Computed values

At the AM05 level, gamma-CsPbI3 [Pnma] shows an average volume per atom of 49 Å3/atom. Measurements on it find a volume of 44.51 Å³/atom (295 K, diffraction).

At the rev-vdW-DF2 level, B2 ZrCo shows an average volume per atom of 16 Å3/atom. Experimentally, ZrCo (Pm-3m) has a volume of 16.29 Å³/atom (diffraction).

At the LAK level, BiVO2(SeO3)2 [P21/c] shows an average volume per atom of 14 Å3/atom. In the lab, it shows a volume of 13.71 Å³/atom (293 K, diffraction).

At the optB88-vdW level, langbeinite Tl₂Cd₂(SO₄)₃ shows an average volume per atom of 15 Å3/atom. Experimentally, it has a volume of 14.69 Å³/atom (diffraction).